Computed values

With PBEsol, we obtain for the (010) face of AlGa2BAs4 (space group #8) (9.6 Å thin film) a surface energy of 0.66 J/m2.

Calculations on Hf2YN3 (space group #164) with r2SCAN+SOC yield a formation energy of -1.94 eV/atom.

With PBEsol, we obtain for the point defect Sb_Ca in CaSr2O3 (space group #70) (1/4 substitution) a calculated widest gap near the Fermi level of 2.454 eV and a calculated gap between filled and empty levels of 0.000 eV.

Calculations on a neutral S-on-Se antisite in Pb3SnS3Se (space group R3m) (32-atom cell) with HISS (remark: doubtful: the cells may differ in a second way, such as a distortion that only some of them made, so their differences needn't come from the stated change) yield a calculated widest gap near the Fermi level of 0.782 eV and a calculated gap between filled and empty levels of 0.782 eV.

Calculations on the (10-11) face of HfMgO3 (space group #148) (4.4 Å thin film) with WC yield an ionization energy of 5.35 eV.

Calculations on the (100) face of BiIrS (space group #29) (9.2 Å thin film) with r2SCAN+rVV10+SOC (remark: doubtful: it includes the strain energy of another functional's geometry) yield a surface energy of 1.20 J/m2.

With vdW-DF, we obtain for a neutral Ge-on-Mn antisite in Cu2MnGeS4 (space group Pmn21) (32-atom cell) a net spin moment of the cell of 15 μB and a largest spin moment on one atom of 4.282 μB.

With PET-OMat-S (machine-learned potential), we obtain for the (10-10) surface of Sc2RhGa3 (space group P63/mmc) (13.6 Å film) a surface energy of 1.06 J/m2.

With AM05, we obtain for the (110) surface of Ti3Ni2 (space group P4/mmm) (6.3 Å film) (remark: doubtful) a density of states within about 0.2 eV of the Fermi level of 1.397 states/eV per atom.

Calculations on the (001) face of Cu2LiKCl4 (space group #23) (8.0 Å thin film) with HSE06 yield a calculated smallest direct gap of 4.061 eV.

With MACE-MPA-0 (machine-learned potential), we obtain for HfZrMoZn (space group P4mm) a formation energy of -0.19 eV/atom.

With optB88-vdW, we obtain for SrPb3 (space group Pm-3m) a volume of 32.4 Å³/atom. In the lab, SrPb3 (P4/mmm) shows a volume of 30.84 Å³/atom (diffraction).

Calculations on the (110) face of GaIr2Ti8 (space group #12) (8.2 Å thin film) with r2SCAN+D3(BJ)+SOC yield a work function of 3.45 eV.

Calculations on Mo3Si4C7 (space group #160) with r2SCAN-L (remark: doubtful: it includes the strain energy of another functional's geometry) yield a formation energy of 0.09 eV/atom.

With r2SCAN, we obtain for Si substituting for Ga (site 2 of 3) in InGa3Al4P8 (space group P1) (1 in 6) a lattice constant a of 3.931 Å, a lattice constant b of 8.653 Å, a lattice constant c of 10.28 Å, a mean distance from the doped site to its 4 nearest neighbours of 2.279 Å and a change in volume per atom of -0.815 %.

Calculations on the point defect V_Cu^{0} in CuNiCaSi2 (space group #119) (25-atom cell, μ_i = μ_i(pure element)) with AM05 (remark: doubtful: it includes the strain energy of another functional's geometry) yield a formation energy of 1.23 eV.

With HSE06+D3(BJ), we obtain for the point defect Te_i^{0} in Mo3S3Se2Te (space group #156) (36-atom cell, μ_i = μ_i(pure element)) (remark: doubtful: it includes the strain energy of another functional's geometry) a formation energy of 1.93 eV.

With HISS, we obtain for V2ZnO6 (space group #38) a calculated smallest direct gap of 4.117 eV. In the lab, V2ZnO6 (C2/m) shows a smallest direct gap of 2.6 eV (powder, diffuse reflectance).

Calculations on CuIr2Nb (space group #139) with PET-OMat-S (machine-learned potential) yield a bulk modulus of 246 GPa.

Calculations on SrCa8Pd6 (space group R-3) with rev-vdW-DF2 yield a calculated band gap of 0.00 eV.

Calculations on the point defect Br_Se in Pd3Se2 (space group #146) (1/14 substitution) with optB88-vdW (remark: doubtful: it includes the strain energy of another functional's geometry) yield a substitution energy of 0.51 eV.

With PBEsol, we obtain for a neutral Ba vacancy in Ba2RhIr3Sn4 (space group P-4m2) (30-atom cell, from the pure elements) a formation energy of 3.57 eV.

With MS-PBEl, we obtain for the (110) surface of HfZr3Pd2 (space group P4mm) (4.7 Å film) (remark: doubtful: it includes the strain energy of another functional's geometry) a surface energy of 1.73 J/m2.

With HSE06, we obtain for Bi substituting for Si in BaSi2TeO8 (space group C2/m) (1 in 6) a calculated widest gap near the Fermi level of 2.556 eV, a calculated gap between filled and empty levels of 2.556 eV, a net spin moment of the cell of 1 μB and a largest spin moment on one atom of 0.601 μB.

Calculations on vanadium incorporated on the Cu sublattice in rhombohedral β-CuCNS (dopant: V, 25%) with HSE12s (remark: doubtful: the run may have ended in a false, metastable or unconverged electronic or spin state) yield a calculated widest gap near the Fermi level of 0.815 eV and a calculated gap between filled and empty levels of 0.815 eV. In the lab, undoped CuCNS (beta, hexagonal (rhombohedral), R3m) shows a band gap of 3.6 eV (powder, UV-visible absorption).

With GW (G0W0 from r2SCAN), we obtain for HfZrMo4O16 (space group C2) a calculated band gap of 4.69 eV.

Calculations on the (110) face of Ba2Se3 (space group #109) (12.8 Å thin film) with mBEEF yield an ionization energy of 5.06 eV.

With HISS, we obtain for chalcopyrite SnZnSb2 a calculated widest gap near the Fermi level of 0.704 eV and a calculated gap between filled and empty levels of 0.704 eV. Measurements on it find a band gap of 0.4 eV.

Calculations on PbSr4O5 (space group #79) with optB86b-vdW yield a calculated widest gap near the Fermi level of 2.771 eV and a calculated gap between filled and empty levels of 2.771 eV.

With r2SCAN+D3(BJ), we obtain for SnHf3S8 (space group #10) a volume of 22.6 Å³/atom.

Calculations on the (100) face of Cu2Pd5Ti (space group #139) (3.9 Å thin film) with PET-MAD-S 1.6 (machine-learned potential) yield a surface energy of 1.82 J/m2.

With r2SCAN, we obtain for a neutral Ga vacancy in Ba3Zn4Ga2 (space group C2/m) (27-atom cell) a density of states within about 0.4 eV of the Fermi level of 0.788 states/eV per atom.